First-principles data

r2SCAN+rVV10 predicts that La$_{3}$PI$_{2}$ (space group P3m1, trigonal) has an atomic volume of 36.5 Å³ per atom.

DFT (PBE) gives Rb$_{4}$Th$_{3}$O$_{8}$ (space group R$\bar{3}$m, rhombohedral) an atomic volume of 21.5 Å³ per atom.

DFT (PBE) predicts that Pd8Pt (space group I4/mmm) has an atomic volume of 15.3 Å³ per atom.

DFT (PBE) predicts that CsRhSn$_{2}$S$_{6}$ (space group P$\bar{3}$1m, trigonal) has an atomic volume of 30.7 Å³ per atom.

When LiMgVO4 (Cmcm) is measured, the volume is 10.80 Å³/atom (293 K, diffraction). DFT (r2SCAN) predicts that LiMgVO$_{4}$ (space group Cmcm, orthorhombic) has an atomic volume of 10.7 Å³ per atom.

DFT (PBE) gives semi-Heusler copper manganese antimonide an atomic volume of 18.8 Å³ per atom.

r2SCANh gives BeScGaS$_{4}$ (space group Pnma, orthorhombic) an atomic volume of 19.4 Å³ per atom.

DFT (PBE) predicts that Sc$_{2}$B$_{3}$C$_{9}$ (space group Pm, monoclinic) has an atomic volume of 9.2 Å³ per atom.

In the lab, TlAsS2 (P21/c) shows a volume of 25.61 Å³/atom (diffraction). DFT (PBE) gives TlAsS2 (space group R-3m) an atomic volume of 23.4 Å³ per atom.

DFT (r2SCAN) gives LaY$_{2}$Ge$_{6}$ (space group Immm, orthorhombic) an atomic volume of 22.2 Å³ per atom.

DFT (PBE) predicts that Sr$_{2}$AuBi (space group Fm$\bar{3}$m, cubic) has an atomic volume of 32.2 Å³ per atom.

r2SCAN+U+rVV10 gives Ca3Fe2O5Cl2 (space group I4/mmm) an atomic volume of 14.2 Å³ per atom.